First-principles data

[DFT (PBE)] Pb2PF [R-3m], (11-20) surface, 4.2 Å thin film: electron affinity = 2.99 eV
[HSE06 hybrid DFT] ordered Mg0.5Zn0.5O [P3m1], (11-20) surface, 6.5 Å thin film: calculated smallest direct gap = 3.868 eV [experimental value: Mg0.5Zn0.5O (alloy, P63mc): band gap = 4.5 eV (film)]
[HSE06 hybrid DFT] Hg2TeS [P-4m2]: calculated band gap = 0.00 eV
[PW91] TaHfO4 [P4/mmm], (101) surface, 11.5 Å thin film (remark: doubtful: it includes the strain energy of another functional's geometry): surface energy = 0.89 J/m²
[DFT (PBE)] NiPdSi [P-62m]: density of states within about 0.2 eV of the Fermi level = 0.246 states/eV per atom
[PBE+D3(BJ)] WSSe [C2/m]: formation energy = -0.75 eV per atom
[DFT-LDA] Ta2AsP [Imm2], (100) surface, 10.1 Å film: density of states within about 0.2 eV of the Fermi level = 0.456 states/eV per atom
[PET-OMAD-S (machine-learned potential)] Hf2Al8ZnMgN12 [Cm]: shear modulus (Hill average) = 86.77 GPa, Young's modulus (Hill average) = 223.6 GPa, highest zone-centre vibration of the computed cell = 800.8 cm⁻¹
[DFT (PBE)] Al2Ca3Ge2 [Immm], neutral calcium-site vacancy (V_Ca) (12-fold site), 35-atom supercell: mean outward shift of the defect site's first shell of neighbours = -0.010 Å, largest shift of a host atom = 0.104 Å
[HSE06@PBE] NbTaO5 [Pmm2], neutral niobium on the tantalum site (Nb_Ta), 28-atom supercell: calculated widest gap near the Fermi level = 3.983 eV, calculated gap between filled and empty levels = 3.983 eV
[r2SCAN meta-GGA] YInAl6O12 [P1]: energy of mixing from InAl3O6 and YAl3O6 in the Cm structure = -0.361 meV/atom
[DFT (PBE)] InGa2AlO6 [R3], neutral In vacancy, 40-atom cell, from the pure elements (remark: doubtful: it includes the strain energy of another functional's geometry): formation energy = 7.25 eV
[PET-OMat-S (machine-learned potential)] Cs3As2I9 [P-3m1]: formation energy = -0.95 eV per atom
[DFT (PBE)] CrB-type SrSi, (001) surface, 8.1 Å thin film: work function = 2.95 eV
[LDA+U] Zn4RbAs3 [P4/mmm]: calculated gap between filled and empty levels = 0.137 eV
[revPBE] ordered Hf0.25Zr0.75O2 [I-42m]: calculated widest gap near the Fermi level = 4.173 eV, calculated gap between filled and empty levels = 4.173 eV
[rSCAN] ordered MgSe0.4Te0.6 [C2/m], (100) surface, 9.2 Å thin film: ionization potential = 5.47 eV
[DFT-LDA] Zr3TiC4 [Pm-3m], neutral Ti-on-Zr antisite, 32-atom cell, from the pure elements (remark: doubtful: it includes the strain energy of another functional's geometry): formation energy = 0.72 eV
[BLYP] ScTi2N3 [Immm] (remark: doubtful: it includes the strain energy of another functional's geometry): energy of mixing from TiN and ScN in the Fm-3m structure = 9.289 meV/atom
[rev-vdW-DF2] Ti3NiSi4 [Pm], Ge substituting for Si (10-fold site), 6.25% Ge: density of states within about 0.4 eV of the Fermi level = 0.518 states/eV per atom
[DFT-LDA] HfZrS4 [P2/m], sheet, 1 layer: cleavage energy = 0.30 J/m²
[r2SCAN meta-GGA] Si2CGe [P3m1], (11-20) surface, 5.2 Å thin film (remark: doubtful: it includes the strain energy of another functional's geometry): surface energy = 0.77 J/m²
[DFT (PBE)] ordered Hf0.75Zr0.25Se2 [P-3m1]: calculated gap between filled and empty levels = 0.199 eV
[MACE-MPA-0 (machine-learned potential)] Hf3As2S3 [P-62m]: lowest optical phonon at the zone centre (negative if imaginary) = 74.40 cm⁻¹